With rev-vdW-DF2, we obtain for a sheet of BN (space group P-6m2) (1 layer) a minimum optical phonon frequency ω_min at the Γ point (imaginary modes negative) of 804.0 cm-1.
With DFT-LDA, we obtain for the (11-20) surface of rhombohedral barium carbonate (BaCO3) (space group R3m) (5.4 Å slab) a conduction band minimum below the vacuum level of 1.5 eV.
With PW91, we obtain for a (001)-oriented monoclinic Rh3Te4 surface (space group C2/m) (11.8 Å slab) a work function of 4.8 eV.
With HSE06@PBE, we obtain for B substituting for Ge in alpha-cristobalite GeO2 (space group P41212) (1 in 8) a theoretical largest eigenvalue gap in the neighborhood of the Fermi level of 3.492 eV, a theoretical energy gap between occupied and unoccupied states of 1.361 eV, a net magnetic moment of the simulation cell (spin only) of 1 μ_B and a maximum site-projected spin moment of 0.181 μ_B. Experimentally, undoped GeO2 (rutile, P42/mnm) has a band gap of 4.68 eV (10 K, optical absorption).
With DFT (PBE), we obtain for a (001)-oriented gamma-tin difluoride surface (10.3 Å slab) a conduction band minimum below the vacuum level of 2.5 eV.
With PW91, we obtain for the (001) surface of fcc Fe (space group Fm-3m) (5.2 Å film) (remark: not the ground state) a net spin moment of 2.7 μ_B/atom.
With PBE+D3(BJ), we obtain for the Nb_W defect (site 1 of 2) in trigonal ordered W0.5Mo0.5S1.5Se0.5 (space group P3m1) (x_Nb = 25%) a lattice parameter a of 3.199 Å, a unit-cell parameter c of 24.44 Å, an average bond length at the dopant site (6 nearest neighbors) of 2.501 Å and a relative variation of the volume per atom of 0.766 %.
With PET-OMat-S+D3(BJ) (machine-learned potential), we obtain for monoclinic InGa5Te6 (space group Cm) a heat of formation of -0.3 eV per atom.
Calculations on the (10-10) surface of silver subfluoride (Ag2F) (10.2 Å slab) with r²SCAN+D3(BJ) yield a work function of 5.0 eV.
Calculations on the Ag_Ti[0] defect in cubic Ti6AgAu (space group Fm-3m) (cell size N_atoms = 32) with DFT (PBE) yield an average DOS within approximately ±0.4 eV of the Fermi level of 1.558 states/eV per atom, a spin polarization around the Fermi energy of 0.08 % and a maximum site-projected spin moment of 0.221 μ_B.
Calculations on the Bi_In defect in tetragonal La3InN (space group P4/mmm) (biaxial ε∥ = -1.2% on (001), 25% Bi) with PBE+D3 yield an average DOS within approximately ±0.4 eV of the Fermi level of 0.561 states/eV per atom.
Calculations on a (11-20)-oriented trigonal ordered Mg0.25Cd0.25Zn0.5S surface (space group P3m1) (3.9 Å slab) with PBE+D3(BJ) yield a theoretical bandgap energy of 3.1 eV.
Calculations on the C_i[0] defect in orthorhombic CuIrAl (space group Pmmm) (24-atom cell, μi = μi(pure element)) with DFT (PBEsol) yield a defect formation energy of 1.4 eV.
With MACE-MPA-0 (machine-learned potential), we obtain for LiInAg6O4 (space group R-3m) (remark: doubtful: the cell and its end members may not have kept one structure) an E_mix (ref. LiAg3O2 and InAg3O2, both R-3m) of 30.50 meV/atom.
With r2SCAN meta-GGA, we obtain for orthorhombic Sr3ZrHf2O9 (space group Cmmm) (remark: doubtful) a directionally averaged hole effective mass (harmonic mean) of 1.248 m_e.
With HSE06 hybrid DFT, we obtain for the Sn_Sb defect (site 1 of 3) in a sheet of BiSb3Se6 (1 in every 6 substituted) (remark: doubtful) a net magnetic moment of the simulation cell (spin only) of 0.500 μ_B and a maximum site-projected spin moment of 0.105 μ_B.
With r2SCAN meta-GGA, we obtain for a neutral scandium-on-sodium antisite in ScNaNCl (space group R3m) (52-atom simulation cell) a net magnetic moment of the simulation cell (spin only) of 2 μ_B and a maximum site-projected spin moment of 0.365 μ_B.
Calculations on the V_N[0] defect in δ-hafnium(III) nitride (N-rich case, periodic cell with 32 atoms) with PBE+rVV10L (remark: doubtful: it includes the strain energy of another functional's geometry) yield a defect formation energy of 3.4 eV.
Calculations on the C_i[0] defect in cubic Sn3In (space group Pm-3m) (cell size N_atoms = 32) with DFT (PBE) (remark: doubtful) yield an average DOS within approximately ±0.4 eV of the Fermi level of 0.492 states/eV per atom.
Calculations on a (11-20)-oriented hexagonal KMgAs surface (space group P63mc) (8.9 Å slab) with revTPSS (remark: doubtful: it includes the strain energy of another functional's geometry) yield an E_surf of 0.3 J m⁻².
Calculations on monoclinic ZrSnSSe3 (space group Cm) with PET-MAD-S 1.6+D3(BJ) (machine-learned potential) yield a G_VRH of 19.11 GPa, a Hill Young's modulus EH of 48.01 GPa and an isotropic Poisson ratio (VRH) of 0.256.
Calculations on GeSi3O8 (space group C2/m) with HSE06@PBE yield a theoretical largest eigenvalue gap in the neighborhood of the Fermi level of 5.417 eV and a theoretical energy gap between occupied and unoccupied states of 5.417 eV.
With PBE+D3(BJ), we obtain for the (100) surface of Ca2Au2Pb (space group P4/mbm) (3.9 Å film) (remark: doubtful: it includes the strain energy of another functional's geometry) an E_surf of 1.1 J m⁻².
With SCAN, we obtain for P substituting for S in TaMoSSe3 (space group P3m1) (1 in 4) an average DOS within approximately ±0.4 eV of the Fermi level of 0.347 states/eV per atom.
With DFT (PBEsol), we obtain for a (110)-oriented B2 HfCo surface (space group Pm-3m) (11.0 Å slab) (remark: not the ground state) a work function of 4.0 eV.
Calculations on a (11-20)-oriented trigonal In2GaSb3 surface (space group P3m1) (4.5 Å slab) with DFT (PBE) (remark: doubtful: it includes the strain energy of another functional's geometry) yield an E_surf of 0.3 J m⁻².
With DFT (PBE), we obtain for a (100)-oriented monoclinic IrPt surface (space group C2/m) (13.5 Å slab) an E_surf of 1.8 J m⁻².
With DFT (PBE), we obtain for cubic BaSrTiSnO6 (space group F-43m) (remark: doubtful: it includes the strain energy of another functional's geometry) a heat of formation of -2.6 eV per atom.
Calculations on rhombohedral zirconium chloronitride (ZrNCl) (space group R-3m) with rev-vdW-DF2 yield a directionally averaged hole effective mass (harmonic mean) of 0.941 m_e.
Calculations on the V_Cs[0] defect in CsCl-type caesium iodide (space group Pm-3m) (Cs-rich case, periodic cell with 32 atoms) with DFT (PBE) yield a defect formation energy of 3.7 eV.
Calculations on cubic ZrOSe (space group P213) with DFT (PBE) yield a theoretical bandgap energy of 2.0 eV.
With DFT-LDA, we obtain for rhombohedral germanium (Ge) (space group R-3m) (+1.6% biaxial strain in the (111) plane) a theoretical energy gap between occupied and unoccupied states of 0.000 eV.